Simulation summary

| formula | symmetry | case | functional | result | experiment |
|---|---|---|---|---|---|
| rutile SnO2 | P42/mnm, no. 136 | - | DFT-PBE | C33 374.4 GPa; C44 84.35 GPa; Voigt-Reuss-Hill Poisson ratio ν_VRH 0.289; polycrystalline longitudinal sound velocity 6.544 km s⁻¹; aggregate shear-wave velocity VS 3.565 km s⁻¹; elastic-constant Debye temperature TD 508.5 K | C33 = 449.6 GPa (cassiterite (rutile structure), 298 K), C44 = 103 GPa (single crystal, ultrasonic pulse superposition), Poisson's ratio = 0.29 (single crystal, Voigt-Reuss-Hill average of ultrasonic elastic constants), longitudinal speed of sound = 7.02 km/s (rutile), transverse speed of sound = 3.75 km/s (polycrystal, ultrasonic), Debye temperature = 570 K |
| tetragonal Mg3SSe2 | I-4m2, no. 119 | - | DFT (r2SCAN) | C33 65.84 GPa; C44 27.86 GPa; Voigt-Reuss-Hill Poisson ratio ν_VRH 0.341; polycrystalline longitudinal sound velocity 5.191 km s⁻¹; aggregate shear-wave velocity VS 2.552 km s⁻¹; elastic-constant Debye temperature TD 292.0 K | - |
| tetragonal KNa2AgO2 | I4mm, no. 107 | - | DFT-PBEsol | C33 61.30 GPa; C44 0.82 GPa; Voigt-Reuss-Hill Poisson ratio ν_VRH 0.414 | - |
| SrPdO2 | P4/mmm | on the lattice of BaPdO2 | DFT-PBEsol | C33 91.79 GPa; C44 20.71 GPa; Voigt-Reuss-Hill Poisson ratio ν_VRH 0.279; polycrystalline longitudinal sound velocity 4.570 km s⁻¹; aggregate shear-wave velocity VS 2.530 km s⁻¹; elastic-constant Debye temperature TD 335.2 K | - |
| tetragonal LiAlSi | P4/nmm, no. 129 | - | DFT-PBEsol | C33 82.08 GPa; C44 21.10 GPa; Voigt-Reuss-Hill Poisson ratio ν_VRH 0.292; polycrystalline longitudinal sound velocity 6.217 km s⁻¹; aggregate shear-wave velocity VS 3.372 km s⁻¹; elastic-constant Debye temperature TD 431.9 K | - |
| tetragonal Al2AsSb | P-4m2, no. 115 | at the lattice parameters of Ga2AsSb | PBE+D3 | C33 89.15 GPa; C44 43.64 GPa; Voigt-Reuss-Hill Poisson ratio ν_VRH 0.257; polycrystalline longitudinal sound velocity 5.138 km s⁻¹; aggregate shear-wave velocity VS 2.940 km s⁻¹; elastic-constant Debye temperature TD 326.6 K | - |
| tetragonal K2IBr | P4/mmm, no. 123 | - | DFT-PBE | C33 35.22 GPa; C44 1.80 GPa | - |
| 3R-CuGaO2 | - | - | DFT (r2SCAN) | C33 516.4 GPa; C44 32.65 GPa; Voigt-Reuss-Hill Poisson ratio ν_VRH 0.331; polycrystalline longitudinal sound velocity 6.468 km s⁻¹; aggregate shear-wave velocity VS 3.250 km s⁻¹; elastic-constant Debye temperature TD 489.6 K | - |